Computed values

r²SCAN+D3(BJ) predicts that Cl₆Li₂Te (space group P3̄1m) has a volume of 22.7 Å³ per atom.
BLYP predicts that orthorhombic indium vanadate (pressure: 15 GPa) has a volume of 11.7 Å³ per atom. Measurements on InVO4 (Cmcm) at ambient pressure find a volume of 13.53 Å³/atom (diffraction).